Computed values

formula & symmetry & theory & remark & result & experiment \\
\hline
KFeO$_2$ (potassium ferrite) & Pbca, orthorhombic & r2SCAN+rVV10 & - & spin moment of Fe 3.49 μB & ordered moment 3.91 μB (for Fe) \\
XA-type Fe$_2$CoSi & - & HSEsol & - & spin moment of Fe 3.00 μB; spin moment of Co 1.49 μB & - \\
normal spinel zinc ferrite & - & BEEF-vdW & - & spin moment of Fe 3.73 μB; spin moment of O 0.09 μB & ordered moment 4 μB (for Fe, 4.2 K) \\
orthoferrite SmFeO$_3$ & Pnma, orthorhombic & r2SCAN+rVV10 & 4f moments left out & spin moment of Fe 3.79 μB & ordered moment 3.692 μB (single crystal, for Fe, single-crystal neutron diffraction at 300 K) \\